Computed values

Cu2Sb-type MnAlGe (space group P4/nmm) by PBEsol+SOC → calculated bandgap energy 0.00 eV [experiment: band gap 0 eV (metallic, no gap)]
tetragonal Nb5Cr4 (space group I4/mmm, tetragonal), using the V5Cr4 cell parameters by SOGGA → calculated bandgap energy 0.00 eV
YSiGe (space group P63/mmc) by WC → calculated bandgap energy 0.00 eV
rhombohedral MgCdSSe (space group R3m, rhombohedral), -0.75% strain applied along the [0001] axis by OFR2 → calculated bandgap energy 1.42 eV
C10H8Cl2CuI2N2 (space group P-1), +1% uniaxial strain along [100] by r2SCAN → calculated bandgap energy 1.23 eV
rutile vanadium(IV) oxide, +2.4% strain applied along the [110] axis by PBEsol → calculated bandgap energy 0.00 eV [experiment: unstrained VO2 (monoclinic M1, P21/c): band gap 0.7 eV (approximate, insulating phase below 68 C)]
orthorhombic CdHg3STe3 (space group Amm2, orthorhombic), +2% biaxial (001) strain at constant perpendicular cell length by PBEsol → calculated bandgap energy 0.00 eV
BaSn (space group P63/mmc), on the lattice of BaBi by PBEsol → calculated bandgap energy 0.00 eV